| compound | symmetry | theory | result | experimental value |
|---|---|---|---|---|
| GeBiF5 | #15 | PBEsol | harmonic mean of the directional hole effective masses 0.726 mₑ; Voigt–Reuss–Hill shear modulus 9.39 GPa; Hill Young's modulus EH 24.83 GPa; VRH Poisson's ratio 0.322; isotropic aggregate VP 2.788 km/s | - |
| MoPt2Au | #123 | r2SCAN | calculated density 17.95 g/cc; mean nearest-neighbor separation 2.742 Å; unit-cell parameter a 2.800 Å; unit-cell edge length c 8.058 Å; average Au-site bond length (12 nearest neighbors) 2.887 Å | - |
| KLi2SbS4 | I-42m | r2SCAN | average volume per atom 24.0 Å³ per atom | - |
| WC-type MoN | - | PBEsol | bulk elastic modulus 379 GPa | MoN (P63mc): bulk modulus = 360 GPa (polycrystal, ultrasonic velocities) |
| PdNiGe | #129 | r2SCAN | formation energy per atom -0.44 eV atom⁻¹ | - |
| KTaO3 | #221 | HSE06 | calculated minimum direct band gap 4.227 eV | smallest direct gap = 4.35 eV (single crystal, spectroscopic ellipsometry) |
| ordered Hg0.5Zn0.5Se | #26 | r2SCAN+SOC | formation energy per atom -0.55 eV atom⁻¹ | - |
| NiLi7 | #225 | LDA | average DOS within approximately ±0.2 eV of the Fermi level 0.426 states/eV per atom | - |